First-principles data

Crystal; Symmetry; Case; Method; V/N [Å³/atom]; lab value
orthorhombic As3Sc4Se; Cmmm; -; r2SCAN+rVV10; 20.3; -
CrVO4-type InO4P; -; no spin; HSE06; 12.3; InO4P (Cmcm): volume = 11.75 Å³/atom (diffraction)
RbPd4S2; P42/mnm; -; r2SCAN; 18.4; -
orthorhombic C2Nb3; Fddd; -; r2SCAN; 13.1; -
Nd2TeS2; P-3m1; -; r2SCAN; 29.1; volume = 28.33 Å³/atom (diffraction)
orthorhombic InIrMg; Pmmm; -; r2SCAN; 20.4; -
monoclinic BiIn31S16Te32; Cm; -; HSEsol; 32.4; -
triclinic CMn16O48Si15; P1; -; r2SCAN+U; 11.5; -
trigonal Fe8Hf3Mn; P3m1; -; r2SCAN; 14.0; -
triclinic AgCd3GaS5; P1; -; r2SCAN+rVV10; 23.5; -
hexagonal C2NbTa; P6_3/mmc; -; r2SCAN; 11.2; -
monoclinic CdCo16Ge7O32; Cm; -; HSE06; 10.5; -
orthorhombic CsI7; Cmcm; -; r2SCAN+rVV10; 50.2; -
orthorhombic F5SbSr; Pbcm; -; r2SCAN; 15.5; volume = 15.55 Å³/atom (diffraction)
tetragonal Pt2Sn; I4/mmm; -; r2SCAN; 19.3; -
CaBi2Ta2O9; Cmc21; -; r2SCAN; 13.4; volume = 13.21 Å³/atom (diffraction)
YGa6; P4/nbm; -; r2SCAN; 18.9; volume = 19.07 Å³/atom (diffraction)
monoclinic Ge2LiO6V; C2/c; -; r2SCAN+U; 11.4; Ge2LiO6V (P21/c): volume = 11.04 Å³/atom (diffraction)
rhombohedral In2Li2Sc; R-3m; -; r2SCAN; 21.2; -
Sc17GaIr6O36; P1; -; r2SCANh; 11.6; -
orthorhombic Al4LaPt; Cmcm; -; r2SCAN+rVV10; 19.4; -
monoclinic O3SbSm3; C2/m; -; r2SCAN+rVV10; 19.8; volume = 19.74 Å³/atom (293 K, diffraction)
monoclinic P6Pt4Sr; C2/c; -; r2SCAN+rVV10; 17.2; -
trigonal HfSTe; P3m1; -; r2SCAN+rVV10; 26.6; -